Simulation summary

| Compound | Symmetry | System | Theory | Remark | Volume [Å³ per atom] | experiment |
|---|---|---|---|---|---|---|
| CuSe2O5 | C2/c | -0.75% biaxial strain in the (010) plane | r2SCAN+D3(BJ) | not the ground state | 13.4 | unstrained CuSe2O5 (C2/c): volume 13.97 Å³/atom (292 K, diffraction) |